First-principles data

When MgCaAuAg (F-43m) is calculated with r2SCAN meta-GGA, the volume is 21.1 Å³ per atom.
We ran rSCAN on GaBP2 (P-4m2) (biaxially strained by -1.2% in the (110) plane) and found that its volume is 15.4 Å³ per atom.
We ran WC on CaZnGa4O8 (F-43m) and found that its volume is 11.1 Å³ per atom.
When MgZnSe2 (P-4m2) is calculated with PET-OMat-S (machine-learned potential), the volume is 25.3 Å³ per atom.
When In2AlGaNSb3 (Pmm2) is calculated with DFT (PBEsol), the volume is 25.9 Å³ per atom.
We ran r2SCAN meta-GGA on AgCuIn2Te4 (I-42m) (-2% biaxial strain in the (001) plane) and found that its volume is 31.6 Å³ per atom.
We ran MACE-MPA-0 (machine-learned potential) on VAg2 (Cmcm) (remark: not the ground state) and found that its volume is 17.0 Å³ per atom.
We ran GAM on In2Ga2As3Sb (P3m1) (at 1 GPa) and found that its volume is 29.0 Å³ per atom.
We ran r2SCAN meta-GGA on Ca3Mg3Ag2Au4 (Cm) and found that its volume is 22.3 Å³ per atom.
When TiPt2Cu (I4/mmm) is calculated with DFT-LDA, the volume is 13.7 Å³ per atom.
In the lab, unstrained Ba2LaRuO6 (P-1) shows a volume of 15.59 Å³/atom (diffraction). When Ba2LaRuO6 (P-1) (biaxially strained by -0.5% in the (100) plane) is calculated with r²SCAN+rVV10 (remark: not the ground state), the volume is 15.5 Å³ per atom.
When Ga2AlAs3 (I-4m2) (biaxially strained by +2% in the (001) plane) is calculated with PBEsol+D3(BJ), the volume is 22.8 Å³ per atom.
We ran PET-MAD-S 1.6 (machine-learned potential) on MgZn2S2Se (I-4m2) and found that its volume is 21.6 Å³ per atom.
We ran AM05+U on CdZn3S2Te2 (Pm) and found that its volume is 24.5 Å³ per atom.
We ran BLYP on TiTa2Si2 (P4/mbm) and found that its volume is 16.2 Å³ per atom.
We ran HSE06 hybrid DFT on Hg4Se3Te (R-3m) and found that its volume is 24.6 Å³ per atom.
When Ti4NiCu (P4/mmm) is calculated with DFT-LDA, the volume is 14.0 Å³ per atom.
When Ag2PbGeCl6 (R3) is calculated with r2SCAN meta-GGA, the volume is 27.8 Å³ per atom.
When HfZrSe2Te2 (Cm) (biaxially strained by -3% in the (100) plane) is calculated with optPBE-vdW, the volume is 28.0 Å³ per atom.
We ran DFT (PBEsol) on InAl3Sb4 (I4/mmm) and found that its volume is 24.3 Å³ per atom.
We ran MACE-MPA-0 (machine-learned potential) on LaYCu2O2Te2 (P4mm) and found that its volume is 19.7 Å³ per atom.
We ran HSEsol on Li2ZnSnS3Se (P1) and found that its volume is 21.6 Å³ per atom.
Experiment gives InVO4 (Cmcm) a volume of 13.53 Å³/atom (diffraction). When monoclinic InVO4 (C2/m) is calculated with SOGGA11, the volume is 14.9 Å³ per atom.
We ran r²SCAN-L on YRhF6 (R-3) (remark: doubtful: it relaxed to a cell whose proportions differ from the given one's by over 8%) and found that its volume is 14.3 Å³ per atom.
When Cs2Au2ZnHgTe4 (C222) is calculated with DFT (PBEsol), the volume is 35.0 Å³ per atom.
When CdMnTe2 (Pmm2) is calculated with DFT (PBEsol) (remark: not the ground state), the volume is 32.2 Å³ per atom.
When Ra2SrWO6 (C2/m) is calculated with DFT (PBEsol), the volume is 16.1 Å³ per atom.
Experiment gives PdPtF6 (R-3) a volume of 13.11 Å³/atom (diffraction). When PdPtF6 (R-3) is calculated with SG4, the volume is 13.8 Å³ per atom.
We ran HSEsol on TaIrPtZn (I-4m2) and found that its volume is 14.6 Å³ per atom.
When Au2In2BiSb (P-4m2) (biaxially strained by +2% in the (001) plane) is calculated with SCAN+rVV10, the volume is 25.2 Å³ per atom.
We ran r2SCAN meta-GGA on TiNb2TaC4 (Pmm2) and found that its volume is 11.0 Å³ per atom.
When Pt3Tl (Pm-3m) is calculated with DFT (PBEsol), the volume is 16.4 Å³ per atom.